Task: estimate the DFT-LDA result for trigonal HfSiC2 (space group P3m1).
Answer: directionally averaged hole effective mass (harmonic mean) 0.917 m₀

Task: estimate the GGA-PBE result for rhombohedral W3Mo (space group R-3m).
Answer: cell volume per atom 16.1 A^3/atom

Q: What does GGA-PBEsol give for wurtzite AlAs (space group P63mc) (remark: without LO-TO splitting)?
A: The highest phonon wavenumber at q = 0 (without LO–TO splitting) is 357 cm-1.
When AlAs (zinc blende, F-43m) is measured, the highest zone-centre phonon is 363 cm⁻¹ (Raman).

Task: estimate the GGA-PBEsol result for zinc-blende SnGe.
Answer: cell volume per atom 28.8 A^3/atom

Q: What does GGA-PBEsol give for monoclinic Ga6Se7 (space group P21/m)?
A: The D_calc is 5.862 g/cm³, the average nearest-neighbour interatomic distance is 2.546 Å, the lattice parameter a is 8.789 Å, the unit-cell parameter b is 3.827 Å, the c-axis lattice parameter is 16.60 Å and the conventional unit cell angle β is 99.79 degrees.

Q: What does PBE+D3(BJ) give for KNaO (space group F-43m) (at 5 GPa)?
A: The calculated E_g is 2.18 eV.

Q: What does rigid-ion Morse (force field) give for rhombohedral SrSc2SnO6 (space group R32)?
A: The cell volume per atom is 12.8 A^3/atom.

Q: What does GGA-PBEsol give for monoclinic Y6ScAlN8 (space group C2/m) (remark: without LO-TO splitting)?
A: The highest phonon wavenumber at q = 0 (without LO–TO splitting) is 599 cm-1.

Task: estimate the PET-MAD-S 1.6 (machine-learned potential) result for monoclinic SeS (selenium monosulfide) (space group C2) (C2-ordered, unlike-pair fraction 100%) (remark: doubtful: it includes the strain energy of another functional's geometry).
Answer: formation enthalpy 0.08 eV/atom

Q: What does GGA-PBEsol give for monoclinic SiGe5N8 (space group Cc) (biaxially strained by -0.8% in the (001) plane)?
A: The E(ε) − E(0) is 1.762 meV atom⁻¹ and the ⟨σ_∥⟩ (tension positive) is -2.948 GPa.

Task: estimate the MACE-MPA-0 (machine-learned potential) result for rhombohedral Sn2Ge5Si (space group R3m) (biaxially strained by -2% in the (0001) plane).
Answer: cell volume per atom 25.0 A^3/atom

Q: What does rVV10 give for trigonal Pb2Si4CGe5 (space group P3m1)?
A: The electronic density of states near the Fermi level (within about 0.4 eV) is 0.357 states/eV per atom.

Task: estimate the PBE+D3(BJ) result for trigonal elemental selenium (+2.4% biaxial strain parallel to (0001), zero out-of-plane strain).
Answer: effective mass of electrons 0.12 m₀

Q: What does GGA-PBEsol give for Ba2TiSnO6 (space group Pmm2) (+0.5% biaxial strain in the (010) plane)?
A: The distance from tin to the furthest atom in its first coordination sphere is 2.079 Å and the out-of-plane strain ε_⊥ for the (010) orientation is -0.315 %.

Task: estimate the GGA-PBE result for cubic Ba2ZrTiO6 (space group Fm-3m).
Answer: formation enthalpy -3.18 eV/atom

Q: What does rev-vdW-DF2 give for Sc4C2Ge (space group R3m)?
A: The formation enthalpy is -0.28 eV/atom.